First-principles data

With optB88-vdW, we obtain for BaPdO₃ (P6₃mc, No. 186) a V/N of 15 A^3/atom.
Calculations on Cd4SSe3 (Cm) with DFT (PBEsol) yield a V/N of 27 A^3/atom.
Calculations on ScCu₂Ga (P4/mmm, No. 123) with rev-vdW-DF2 yield a V/N of 16 A^3/atom. Experiment gives ScCu2Ga (Fm-3m) a volume of 14.59 Å³/atom (diffraction).
With SCAN+rVV10, we obtain for CsSiH₃ (P2₁/m, No. 11) a V/N of 20 A^3/atom.
Calculations on Ba2Ag2SeTeF2 (P4mm) (+3% biaxial strain in the (100) plane) with DFT (PBEsol) yield a V/N of 24 A^3/atom.
Calculations on Li₂ThGeSeS₃ (Pm, No. 6) with r2SCAN meta-GGA yield a V/N of 22 A^3/atom.
Calculations on In4SiGe3O14 (P1) with MACE-MPA-0+D3(BJ) (machine-learned potential) yield a V/N of 13 A^3/atom.
Calculations on NaO (P-6m2) with r2SCAN meta-GGA yield a V/N of 12 A^3/atom. In the lab, NaO (P-62m) shows a volume of 12.48 Å³/atom (diffraction).
Calculations on Li₂InBiCl₆ (R3̄, No. 148) with DFT (PBEsol) yield a V/N of 28 A^3/atom.
Calculations on Sc3Ru2Ga (P4/mmm) with r2SCAN meta-GGA yield a V/N of 17 A^3/atom.
Calculations on β-NiAs₂ with PET-OMat-S (machine-learned potential) yield a V/N of 17 A^3/atom. In the lab, NiAs2 (Pnnm) shows a volume of 16.29 Å³/atom (diffraction).
With SCAN, we obtain for MgSc₃N (Pm3̄m, No. 221) a V/N of 18 A^3/atom.
Calculations on Pb₆CdSTe₆ (R3m, No. 160) (+1.5% isotropic strain within the (0001) plane) with HSE06 hybrid DFT yield a V/N of 33 A^3/atom.
With Stillinger-Weber (force field), we obtain for Cd₅HgS₆ (P31m, No. 157) a V/N of 25 A^3/atom.
Calculations on Ag₅Al (P4/mmm, No. 123) with DFT-LDA yield a V/N of 16 A^3/atom.
Calculations on InAl₄SbAs₄ (Imm2, No. 44) (+0.5% isotropic strain within the (001) plane) with AM05 yield a V/N of 25 A^3/atom.
With DFT-LDA, we obtain for Cu₄TiTe₄ (I4̄2m, No. 121) a V/N of 23 A^3/atom.
Calculations on SrPbSe₂ (R3̄m, No. 166) with r2SCAN meta-GGA yield a V/N of 30 A^3/atom.
With PET-MAD-S 1.6 (machine-learned potential), we obtain for Zn₆Se₅Te (P3m1, No. 156) a V/N of 24 A^3/atom.
With DFT (PBEsol), we obtain for MgZrCuZn (F-43m) a V/N of 16 A^3/atom.
Calculations on Ta2Ge3 (I4/mmm) with HSE06 hybrid DFT yield a V/N of 16 A^3/atom.
With DFT-LDA, we obtain for Rb₃BAs₂ (C2/c, No. 15) (P = 3 GPa) a V/N of 28 A^3/atom. As measured, Rb3BAs2 (C2/c) at ambient pressure has a volume of 34.62 Å³/atom (diffraction).
Calculations on TiZn₂Ge (P4/mmm, No. 123) with SCAN+rVV10 yield a V/N of 14 A^3/atom.
With DFT-LDA, we obtain for PdTl₂F₆ (Fm3̄m, No. 225) a V/N of 15 A^3/atom.